| formula | space group | theory | remark | calculated band gap [eV] | experimental value |
|---|---|---|---|---|---|
| monoclinic Mn2Ca2O5 | Cm, No. 8 | HSE06 | - | 0.00 | - |
| tetragonal InKI2 | P4/mmm, No. 123 | HSE06 | - | 1.91 | - |
| orthorhombic TaTe5 | Cmcm, No. 63 | HSE06 | - | 0.00 | - |
| Na2Ni2PtO6 | C2/m | HSE06 | - | 2.06 | - |
| orthorhombic calcium titanate | Pnma, No. 62 | HSE06 | - | 3.92 | band gap = 3.5 eV (orthorhombic perovskite) |
| monoclinic C5H9Cl2N3 | P21/c, No. 14 | HSE06 | - | 4.15 | - |
| rhombohedral Y8SiSe4S3 | R-3m, No. 166 | HSE06 | - | 0.00 | - |
| triclinic C4H10CaN2O5 | P-1, No. 2 | HSE06 | - | 6.30 | - |
| triclinic C24H20Cl2O2 | P-1, No. 2 | HSE06 | - | 3.42 | - |
| tetragonal VPaFe2O8 | I-4m2, No. 119 | HSE06 | - | 1.88 | - |
| cubic CuFr2AsI6 | Fm-3m, No. 225 | r2SCAN+rVV10 | - | 0.00 | - |
| monoclinic PdNi2Se6 | C2/m, No. 12 | HSE06 | - | 0.00 | - |
| tetragonal FeCuCa2O3S | P4/nmm, No. 129 | HSE06 | - | 2.55 | - |
| triclinic Nb2Sr4O9 | P1, No. 1 | HSE06 | - | 4.59 | - |
| orthorhombic Ti6PtN4 | Cmcm, No. 63 | HSE06 | - | 0.00 | - |
| orthorhombic Zn3Nd | Pnma, No. 62 | r2SCAN | 4f levels left out | 0.00 | - |